Computed values

Calculations on LaO6Ru2Sb (R3) with PBEsol yield a V/N of 12 Å³ per atom.
With PBEsol, we obtain for CCdO (I2_12_12_1) a V/N of 17 Å³ per atom.
With PBE, we obtain for α-tungsten disilicide (-2.25% uniaxial strain along [100]) a DOS within ~0.2 eV of EF of 0.109 states/eV per atom, a ΔE vs. the undeformed cell of 8.583 meV per atom and a uniaxial stress (+ tensile, − compressive) of -8.994 GPa.
Calculations on GeO4Ti (Pmn2_1) with LDA yield a formation enthalpy of -2.7 eV atom⁻¹.
With PBE+U, we obtain for CsF6NiY (Imma) a largest local magnetic moment (spin contribution) of 1.840 μB.
Calculations on L10 IrV (P4/mmm) with PBEsol yield a cell length a of 2.721 Å, a length of lattice vector c of 3.647 Å, a ρ of 14.96 g cm⁻³, a mean NN distance of 2.651 Å, a shortest V–X distance (X in the first shell) of 2.651 Å and a maximum distance from V to its first-shell neighbors of 2.721 Å. Experimentally, IrV (P4/mmm) has a = 2.748, c = 3.651 Å (diffraction).
Calculations on Al5N6Y (P3m1) (+1.5% biaxial strain in the (11-20) plane) with PET-OMat-S+D3(BJ) (machine-learned potential) yield a V/N of 12 Å³ per atom.
Calculations on a free-standing 2D crystal of Cl2InTe2Y (+2.4% biaxial strain in its plane) with revPBE yield a calculated minimum direct band gap of 1.921 eV.
Calculations on GeSi9 (R3m) (-0.75% biaxial strain in the (0001) plane) with Tersoff (force field) yield a V/N of 20 Å³ per atom.
Calculations on O4SiSn (P2_1) (-1.5% uniaxial strain along [001]) with PBE yield a CBM effective mass of 0.62 m_0.
Calculations on magnesium sulphide (P6_3mc) (+1% biaxial strain in the (0001) plane) with PBEsol (remark: without LO-TO splitting) yield a top zone-centre optical mode of 409 cm⁻¹. As measured, unstrained MgS (Fm-3m) has a highest zone-centre phonon of 240 cm⁻¹ (infrared spectroscopy).
Calculations on MgCd2ZnO4 (Pm) (-1.6% biaxial strain in the (100) plane) with PBE+D4 yield a calculated band-gap energy of 0.5 eV.
Calculations on ZrO2 (P42/nmc) (-2.4% uniaxial strain along [001]) with RPBE yield a V/N of 12 Å³ per atom. Experiment gives unstrained ZrO2 (P42/nmc) a volume of 11.16 Å³/atom (diffraction).
Calculations on B2NP (P3m1) (-0.5% uniaxial strain along [1-100]) with PBEsol yield an average strain perpendicular to the loading direction of 0.067 %.
With PET-OMAD-S (machine-learned potential), we obtain for HfSi3V2 (Cmmm) a lowest zone-centre optic mode frequency (negative when imaginary) of 31.06 cm⁻¹.
Calculations on GeSi2O6 (C222) with PBE yield a CBM effective mass of 0.54 m_0.
Calculations on GdLaRu4Si4 (Cmmm) with PBEsol yield a DOS within ~0.2 eV of EF of 0.525 states/eV per atom, a spin polarization P close to the Fermi level of -4.05 % and a largest local magnetic moment (spin contribution) of 6.807 μB.
With r2SCAN, we obtain for CHfN3Ti3 (Amm2) (+0.75% biaxial strain in the (100) plane) a DOS within ~0.2 eV of EF of 0.369 states/eV per atom.
With PBE, we obtain for CaO2Sr (R-3m) (+2.4% uniaxial strain along [0001], other dimensions held) a CBM effective mass of 0.56 m_0.
With PBEsol, we obtain for CrN (P-6m2) (remark: without LO-TO splitting) a top zone-centre optical mode of 605 cm⁻¹. Experiment gives CrN (Fm-3m) a highest zone-centre phonon of 403 cm⁻¹ (film, 300 K, far-infrared ellipsometry).
Calculations on Mn2Ni5Pt (Cmmm) with MACE-MPA-0 (machine-learned potential) (remark: without LO-TO splitting) yield a top zone-centre optical mode of 259 cm⁻¹.
Calculations on TiFe (Pm-3m) with PBEsol (remark: doubtful) yield an average electron speed at the Fermi level of 4.111 10⁵ m/s.
With r2SCAN, we obtain for hexagonal cadmium sulphide a ρ of 4.708 g cm⁻³, a mean NN distance of 2.547 Å, a cell length a of 4.168 Å, a length of lattice vector c of 6.774 Å and a mean distance d_avg of the 4 nearest atoms from the Cd site of 2.548 Å. In experiments on it, the density is 4.82 g/cm³ (greenockite, hexagonal) and a = 5.83 Å.
With revPBE, we obtain for Ca3La3Sn2 (Pmmm) (remark: doubtful: it includes the strain energy of another functional's geometry) a formation enthalpy of -0.4 eV atom⁻¹.